Task: estimate the DFT (r2SCAN) result for HoHfGe [P4/nmm].
Answer: volume per atom 22.4 Å³ per atom

Task: estimate the DFT (r2SCAN) result for a (001) slab of Mg2RhIn5 [P4/mmm].
Answer: surface energy σ 0.31 J/m2

Q: What does r2SCAN+rVV10, for its lowest face give for Sc5Ge2Se2 [Cmce]?
A: The γ_s is 0.74 J/m2 and the work function Φ is 3.56 eV.

Q: What does DFT (r2SCAN) give for a (11-2) slab of Mn2Al2Ge [C2/m]?
A: The work function Φ is 4.45 eV.

Q: What does r2SCAN (on a learned potential's structures, which DFT didn't relax again where its forces were small, with any size correction from that potential's own relaxations) give for Ba3In2O6 [I4/mmm]?
A: The interstitial Cu migration barrier along the lowest-energy path is 0.298 eV.

Task: estimate the DFT (r2SCAN) result for the (301) surface of TaNb4W4 [I4/mmm].
Answer: work function Φ 4.66 eV

Q: What does r2SCAN+rVV10 give for a (100) slab of Ag2PbHgSe2S2 [C2]?
A: The work function Φ is 5.43 eV.

Q: What does DFT (r2SCAN) give for Ho5Tl2Ga [I4/mcm]?
A: The volume per atom is 26.6 Å³ per atom.

Q: What does r2SCAN+rVV10 give for BaIn2Te4 [Cccm]?
A: The volume per atom is 37.9 Å³ per atom.

Q: What does DFT (r2SCAN) give for Ag8Cu8Hg8FeGe7S32 [I-4]?
A: The formation energy is -0.33 eV per atom.

Q: What does HSEsol give for AgZn2InTe4 [I-42m]?
A: The calculated band gap is 1.49 eV.

Task: estimate the r2SCAN+rVV10 result for Li4GaF7 [F-43m].
Answer: shear modulus of elasticity 17 GPa and Young's modulus E 48 GPa

Q: What does DD-RSH-CAM with spin-orbit coupling give for BiB15Se16 [Cm]?
A: The calculated band gap is 1.81 eV.

Task: estimate the a hydrogen-like model (on r2SCAN's band mass) result for the Al interstitial (Al_i) in lanthanum gallium garnet [Ia-3d] (remark: a hydrogen-like estimate).
Answer: donor ionisation energy (E_C − E_D) 0.03 eV

Q: What does DFT (r2SCAN) give for a (110) slab of FeCo5Al4 [P4/mmm]?
A: The r²SCAN adsorption energy of H is -0.68 eV, the r²SCAN adsorption energy of S is -2.18 eV and the E_ads(H) − E_ads(S) (r2SCAN) is 1.50 eV.

Q: What does r2SCAN+rVV10 give for a (201) slab of Sc5S2 [C2/c]?
A: The work function Φ is 3.35 eV.

Task: estimate the DFT (PBEsol) result for CuCdVO4 [Cmcm].
Answer: volume per atom 12.3 Å³ per atom
Measurements on it find a volume of 12.72 Å³/atom (diffraction).

Q: What does DFT (r2SCAN) give for LaIn5 [Immm]?
A: The volume per atom is 26.7 Å³ per atom.

Task: estimate the r2SCAN+rVV10 result for AgSbSe3 [Pnma].
Answer: volume per atom 25.6 Å³ per atom

Task: estimate the DFT (r2SCAN) result for ZrFe2Si2 [Pbcm].
Answer: crystallographic density D_x 6.39 g/cm³, energy above the convex hull of competing phases 18 meV/atom, atomisation energy per atom 5.42 eV per atom and electronic DOS g(E_F) 0.44 per eV per atom

Q: What does DFT (r2SCAN) give for a (10-11) slab of ReB2-type manganese diboride?
A: The work function Φ is 4.53 eV.
Experiment gives MnB2 (P6/mmm) a work function of 4.14 eV (probably effective work function, thermionic emission).

Q: What does DFT (PBEsol) give for Cr3B4 [Immm]?
A: The crystallographic density D_x is 6.08 g/cm³, the energy above the convex hull of competing phases is 20 meV/atom and the electronic DOS g(E_F) is 0.66 per eV per atom.
In experiments on it, the density is 5.76 g/cm³ (theoretical density).

Task: estimate the DFT (PBEsol) result for HfTiW4 [F-43m].
Answer: magnetic moment per atom 0.00 Bohr magnetons per atom

Task: estimate the DFT (r2SCAN) result for Cs2Pd(BrO3)6 [R-3].
Answer: magnetic moment per atom 0.00 Bohr magnetons per atom